Compound; Symmetry; System; Method; Result; experimental value
Rh2FeIn; Fm-3m; -; DFT-r2SCAN; E_f -0.36 eV/atom; -
Ni3PtN; Pm-3m; -; DFT-r2SCAN; "theoretical density 11.92 g cm⁻³; energy relative to competing phases 42 meV atom⁻¹; cohesive energy E_c 4.92 eV/atom; density of states at the Fermi level 1.09 per eV per atom"; -
CaYSi2Te6; P312; -; r2SCAN+rVV10; net spin moment 0.00 Bohr magnetons per atom; -
Ca4CuB3N6; Im-3m; -; r2SCAN+rVV10; compression modulus 105 GPa; -
AuSc15O16(SeO3)8; P1; -; DFT-r2SCAN; "G 50 GPa; modulus of elasticity 128 GPa"; -
Mn2C; Pbcn; (111) surface; DFT-r2SCAN; surface energy per unit area 1.90 J m-2; -
BaZnSbF; P4/nmm; -; r2SCAN+rVV10; volume 23.7 Å3/atom; volume 24.08 Å³/atom (293 K, diffraction)
Rb3MnRh2Sn4O14; P-1; -; DFT-HSE06; computed band gap 3.12 eV; -
InAlS2; C2/c; -; r2SCAN+rVV10; volume 24.5 Å3/atom; -
YTaN2; P63/mmc; -; DFT-HSE06; computed band gap 0.00 eV; -
Ba2Sr3O(O2)4; P1; -; DFT-r2SCAN; net spin moment 0.00 Bohr magnetons per atom; -
Al4SnTe4; I-4; -; r2SCAN+rVV10; compression modulus 35 GPa; -